DFT results

compound	symmetry	case	experimental value	method	remark	result
potassium magnesium rhodium hydride (KMgRhH6)	F-43m, #216	-	-	MACE-MPA-0 (machine-learned potential)	-	cell volume per atom 11 Å3/atom
Au2HgSnS3Te	Cm, #8	-	-	DFT-LDA	-	electronic density of states near the Fermi level (within about 0.2 eV) 0.128 states/eV per atom
MgY2GeO6	R-3	-	-	GGA-PBEsol	-	GH 63.09 GPa; Young's modulus (Voigt–Reuss–Hill average) 164.2 GPa; single-crystal elastic constant C11 280.1 GPa; single-crystal elastic constant C12 123.3 GPa; single-crystal elastic constant C13 52.00 GPa
TiV3C4	Pm-3m	-	-	GGA-PBEsol	-	bulk modulus K 312 GPa
potassium telluride (KTe)	Pbam, #55	-2.4% biaxial (001) strain at constant perpendicular cell length	-	r²SCAN	without LO-TO splitting	maximum zone-center phonon frequency (no LO-TO splitting) 159 cm^-1
ordered Mo0.75W0.25O3	Cm, #8	-	-	HSE	-	calculated electronic band gap 2.5 eV
ordered Na2S0.5Se0.5	P4/mmm, #123	-	-	GGA-PBEsol	-	E_f -1.1 eV per atom
W3Rh	Fm-3m	-	-	r²SCAN	-	lowest optical phonon frequency at Γ (imaginary shown as negative) -62.62 cm^-1
tantalum nickel silicide (TaNiSi)	F-43m, #216	-2% (001) biaxial strain	-	GGA-PBEsol	-	lowest optical phonon frequency at Γ (imaginary shown as negative) 233.4 cm^-1; ab-plane electron-phonon resistivity at 300 K 54.06 μΩ-cm; phonon-limited resistivity along the c axis at 300 K 59.90 μΩ-cm; electron-phonon coupling parameter 0.951; average distance an electron travels between collisions at 300 K 1.871 nm
CsCl-type MnRh	-	-	volume = 14.10 Å³/atom (diffraction)	HSE	-	cell volume per atom 15 Å3/atom
Sc3GaO	Pm-3m	-	-	r²SCAN+rVV10	-	electronic density of states near the Fermi level (within about 0.2 eV) 0.580 states/eV per atom
MgCdZn2Te4	I-4	-	-	GGA-PBEsol	-	me* 0.10 mₑ
C2BrNO	P-1, #2	-	-	DFT-LDA	-	bulk modulus K 10 GPa
AlLaAgIn	F-43m	-	-	GGA-PBEsol	-	GH 4.85 GPa; Young's modulus (Voigt–Reuss–Hill average) 14.22 GPa; single-crystal elastic constant C11 81.83 GPa; single-crystal elastic constant C12 61.70 GPa; single-crystal elastic constant C44 2.83 GPa; Poisson's ratio from the Hill-averaged bulk and shear moduli 0.465
SrAg2Al	R-3m	-	-	GGA-PBEsol	-	bulk modulus K 49 GPa
gadolinium scandium indium nitride (GdSc3In2N6)	P3m1, #156	-	-	GGA-PBEsol	-	largest local magnetic moment (spin contribution) 6.778 μ_B